Computed values

| Formula | Symmetry | Case | Method | Remark | Theoretical band gap Eg [eV] | observed |
|---|---|---|---|---|---|---|
| Ta2AlYO8 | P2, #3 | - | PBEsol | - | 3.67 | - |
| Mn2LaSr2O7 | I4mm, #107 | ferromagnetic order | WC | - | 0.00 | - |
| BiSbP2Te6 | Cm, #8 | -4.5% (100) biaxial strain | r2SCAN+D3(BJ) | doubtful: the gap is so narrow that the bands may be crossed or inverted | 0.03 | - |
| NbTe2 | Pa-3 | - | LDA | - | 0.00 | NbTe2 (C2/m): band gap 0 eV (a metal, no gap) |
| GeO2 | C2/m, #12 | - | optB88-vdW | - | 3.67 | GeO2 (amorphous): optical gap 5.6 eV (absorption edge, fused glass) |
| AlV2TaNb2 | C2/m, #12 | shear strain of +3% between the [001] and [010] directions | PBEsol | - | 0.00 | - |
| C3H9ClSi | P2_1/m, #11 | at a pressure of 0.5 GPa | BLYP+D3 | - | 6.18 | - |
| Ni7Co2Fe3 | C2, #5 | +2% (001) biaxial strain | HSE06 | - | 0.00 | - |